crystal, space group, system, theory, remark, result, measured
K2AuAsS4, P21/m, "neutral K vacancy (6-fold site), 32-atom cell, from the pure elements", PBEsol, -, E_form 3.38 eV, -
Cs2ReFBr5, I4mm, "(1 0 0) surface plane, slab thickness = 14.9 Å", HISS, not the ground state, electron affinity 3.78 eV, -
Mg3Au2Ag2, C2/m, "Mg-site Zn (Zn_{Mg}) (next to 2 Ag, 6 Au and 6 Mg), sublattice concentration 1/12", PBEsol, -, substitution energy E_sub 0.62 eV, -
BaRhPtIn2, P4/nmm, "neutral Rh vacancy (V_{Rh}), 30-atom cell, chemical potentials of the pure elements", MS1, doubtful: it includes the strain energy of another functional's geometry, E_form 0.53 eV, -
IrPdCuGa, F-43m, "(110) surface, 6.3 Å film", HISS, -, density of states N(E) averaged over approximately EF ± 0.2 eV 0.419 states/eV per atom, -
CdGeTeO6, P312, "(11-20) surface plane, slab thickness = 5.1 Å", PBEsol, -, surface energy γ 1.21 J/m^2, -
VFePt2, Pmmn, -, SevenNet-l3i5 (machine-learned potential), -, minimum optical phonon frequency ω_min at the Γ point (imaginary modes negative) 61.98 1/cm, -
TaCoSi, Pnma, "Si-site Al (Al_{Si}), sublattice concentration 1/8", MACE-MPA-0 (machine-learned potential), -, substitution energy E_sub 1.38 eV, -
YIr2O6, P-31m, "(11-20) surface plane, slab thickness = 7.8 Å", MS-B86bl, not the ground state, vacuum work function 5.15 eV, -
fergusonite LaNbO4, C2/c, -, optB86b-vdW, -, calculated maximum gap around the Fermi energy 3.853 eV; calculated E_gap (HOMO-LUMO) 3.853 eV, "band gap = 4.35 eV (monoclinic fergusonite, powder, UV-vis diffuse reflectance)"
YGa3Al2, P-3m1, "neutral Ga vacancy (10-fold site), 36-atom cell", r2SCAN, -, mean radial displacement of the defect's first coordination shell (positive outward) -0.044 Å; largest atomic shift in the host crystal 0.449 Å, -
Ti4As3, I-43d, "neutral As-on-Ti antisite, 28-atom cell, As-rich", PBEsol, -, E_form 0.80 eV, -